How well do first-principles methods describe Na2H2P2O7 (Fddd)?

Volume. Measurements give 11.21 Å³/atom (diffraction). Calculations give 10.99 Å³/atom with DFT (r2SCAN).